First-principles data

PBEsol gives LaY3Sb2Se2 (No. 6) a bulk modulus of 72 GPa.
PBEsol gives LaTi2Zn (P4/mmm) a bulk modulus of 71 GPa.
HSE06 predicts that Sc2SiS (R-3m) has a bulk modulus of 84 GPa.
r2SCAN predicts that Sn4GeTe5 (No. 166) has a bulk modulus of 45 GPa. In the lab, Sn0.8Ge0.2Te (alloy, Fm-3m) shows a bulk modulus of 36.89 GPa (diamond-anvil synchrotron X-ray diffraction at room temperature).